DFT results

CuAl (Pmmn, orthorhombic), +3.6% biaxial strain in the (010) plane, other dimensions held; GGA-PBE; density of states N(E) averaged over approximately EF ± 0.2 eV: 0.294 states/eV per atom; mean magnitude of the group velocity on the Fermi surface: 8.364 10⁵ m/s; E_strain: 24.30 meV per atom; average in-plane stress (tensile positive): 7.356 GPa
Cd5S4Se (Cm, monoclinic); AM05 (remark: doubtful: it includes the strain energy of another functional's geometry); formation energy: -0.61 eV per atom
ZnSiCS (P3m1, trigonal); MACE-MPA-0 (machine-learned potential); formation energy: -0.11 eV per atom
cubic ZrPbO3 (Pm-3m, cubic); r²SCAN; formation energy: -2.71 eV per atom
Cd2SeTe (P-4m2, tetragonal); HSE06@PBE; theoretical band gap Eg: 1.24 eV
In2Al4N5P (P3m1), +1% biaxial strain in the (0001) plane; GGA-PBEsol; perpendicular strain ε⊥ along the (0001) normal: -0.671 %
hcp Cd (P63/mmc, hexagonal); GGA-PBEsol; volume: 20.8 Å³ per atom; vs expt.: volume = 21.59 Å³/atom (diffraction)
PbPtMg2 (P63/mmc, hexagonal); GGA-PBEsol; volume: 20.4 Å³ per atom
Sn2PbBaO6 (P4/mmm, tetragonal); LAK; electron effective mass m*: 0.27 m₀
SnPbPAs (R3m, rhombohedral); HSE06@PBE; theoretical min. direct gap: 1.084 eV
FeMnAs (P-62m, hexagonal); DFT-LDA; formation energy: -0.22 eV per atom
Ti2BiKO6 (Pmm2, orthorhombic); PBEsol+U (remark: doubtful); directional harmonic mean hole mass ⟨1/mh*⟩⁻¹: 1.512 m₀
MnBaO3 (R3m, rhombohedral), +4.5% biaxial strain in the (0001) plane; GGA-PBEsol; total magnetic moment per atom: 0.20 μ_B/atom
InGaTe2 (I222), at 4 GPa; MACE-MPA-0 (machine-learned potential); volume: 27.3 Å³ per atom
VGaRb4F12 (P-3m1, trigonal), +1.5% uniaxial strain along [0001]; PET-MAD-S 1.6 (machine-learned potential); E_strain: 0.236 meV per atom; longitudinal stress in uniaxial tension (+) or compression (−): 0.311 GPa
CoSi (Pmmn, orthorhombic); TPSS; density of states N(E) averaged over approximately EF ± 0.2 eV: 0.536 states/eV per atom; mean magnitude of the group velocity on the Fermi surface: 3.152 10⁵ m/s; spin polarization near the Fermi level: 9.42 %; maximum local spin moment: 0.458 μ_B
LaYTa2O8 (C2); GGA-PBEsol; theoretical min. direct gap: 4.157 eV
CoPd (R-3m, rhombohedral); GGA-PBE (remark: not the ground state); volume: 13.4 Å³ per atom
In2O (Pn-3m, cubic); WC; formation energy: -0.36 eV per atom
InGaBN3 (P3m1, trigonal); GGA-PBE; theoretical min. direct gap: 0.764 eV
Mn3Ni3Sn2 (Pm), +2.4% uniaxial strain along [100]; DFT-LDA; theoretical band gap Eg: 0.00 eV
NaHS (P21/m, monoclinic), +1.8% shear strain between [001] and [010]; GGA-PBEsol; theoretical min. direct gap: 3.130 eV
Zn3Cd4BeTe8 (Pm, monoclinic), +2% biaxial strain in the (100) plane; PET-MAD-S 1.6 (machine-learned potential); E_strain: 5.509 meV per atom; average in-plane stress (tensile positive): 1.413 GPa
C54 TiSi2 (Fddd), -2% biaxial strain in the (001) plane; DFT-LDA; distance from titanium to the furthest atom in its first coordination sphere: 2.682 angstrom; perpendicular strain ε⊥ along the (001) normal: 0.551 %